First-principles data

When WMo2S2Te4 (P3m1) (+2% uniaxial strain along [11-20]) is calculated with HSE06+D3(BJ), the calculated electronic band gap is 0.0 eV.

When PdTa (P4/nmm, tetragonal) is calculated with HISS, the calculated electronic band gap is 0.0 eV.

When VNb5Sn2 (P-4m2) (+1.6% biaxial strain in the (100) plane, other dimensions held) is calculated with r2SCAN, the calculated electronic band gap is 0.0 eV.

When MgO8Pd4 (R-3m, rhombohedral) is calculated with PBEsol, the calculated electronic band gap is 0.0 eV.

When La3N3P2Zn2 (I4/mmm, tetragonal) is calculated with HISS, the calculated electronic band gap is 0.0 eV.

When α-GeSe (Pnma) is calculated with HSE06, the calculated electronic band gap is 1.4 eV. As measured, it has a band gap of 1.13 eV (single crystal, room-temperature absorption).

We ran HISS on ErZrCo2 (Fm-3m) and found that its calculated electronic band gap is 0.0 eV.

We ran PBEsol on Li3SbS4 (I4/mmm) (at 3 GPa) and found that its calculated electronic band gap is 0.0 eV.

We ran PBEsol on Cs2ScI5 (P4/mmm) (+1.5% uniaxial strain along [001]) and found that its calculated electronic band gap is 1.8 eV.

We ran r2SCAN on GaPu (I4/mmm, tetragonal) and found that its calculated electronic band gap is 0.0 eV.

We ran HSE06 on FeRh2S4 (P-1) (+2% uniaxial strain along [001]) and found that its calculated electronic band gap is 0.0 eV.

When CuRhSc2 (Fm-3m, cubic) is calculated with vdW-DF3-opt1, the calculated electronic band gap is 0.0 eV.

We ran r2SCAN+rVV10 on Ag5NbZn4 (P4/mmm, tetragonal) and found that its calculated electronic band gap is 0.0 eV.

We ran LAK on AlInO8W2 (Cm, monoclinic) and found that its calculated electronic band gap is 1.3 eV.

We ran HSE06 on BaO6RuTi (P-31m, trigonal) and found that its calculated electronic band gap is 0.0 eV.

When Ba4NiPt (C2/m, monoclinic) is calculated with PBEsol, the calculated electronic band gap is 0.0 eV.

When Cd4PbSe5 (Imm2, orthorhombic) (-4.5% axial strain along [001] at fixed cross-section) is calculated with HSE06, the calculated electronic band gap is 2.0 eV.

When STe5Zn6 (P3m1, trigonal) (-3% equibiaxial strain in (10-10)) is calculated with HSE06, the calculated electronic band gap is 1.4 eV.

When C6Cs2KN6Ru (Fm-3m, cubic) is calculated with r2SCAN, the calculated electronic band gap is 0.0 eV.

When Sr2SnH8 (C2/m) (-1% biaxial strain in the (001) plane) is calculated with r2SCAN, the calculated electronic band gap is 2.7 eV.

When vanadyl arsenate (P4/nmm, tetragonal) (with the lattice vectors of VPO5) is calculated with rev-vdW-DF2, the calculated electronic band gap is 1.7 eV.

We ran r2SCAN on Al2Ga3InN6 (R3, rhombohedral) (-1% equibiaxial strain in (11-20)) and found that its calculated electronic band gap is 2.5 eV.

We ran PBEsol on AuLa6Pt2 (P-31m, trigonal) and found that its calculated electronic band gap is 0.0 eV.

We ran HSE06 on PTe (Cmcm, orthorhombic) and found that its calculated electronic band gap is 0.0 eV.

We ran LDA on bixbyite-type ferric oxide and found that its calculated electronic band gap is 0.0 eV. In the lab, it shows a band gap of 1.9 eV (β).

When AlAuSc (P-62c, hexagonal) (-1.6% equibiaxial strain in (10-10)) is calculated with HSE06, the calculated electronic band gap is 0.0 eV.

We ran PBEsol+SOC on Fe3Ir4Si (I4/mmm) (remark: not the ground state) and found that its calculated electronic band gap is 0.0 eV.

When C10HgMn2O10 (P-1) (at 4.5 GPa) is calculated with sX-LDA, the calculated electronic band gap is 3.2 eV.

We ran DD-r2SCANH on BaSrCu2S2F2 (P4mm) and found that its calculated electronic band gap is 3.2 eV.

We ran r2SCAN on MgSb4Sr4Zn (Cm, monoclinic) and found that its calculated electronic band gap is 1.0 eV.

We ran HSE06 on Nb6MoRu (Pmmm) and found that its calculated electronic band gap is 0.0 eV.

We ran QSGW on Al6Si5 (R-3c, rhombohedral) (uniaxial strain ε = +2% along [0001]) and found that its calculated electronic band gap is 0.9 eV.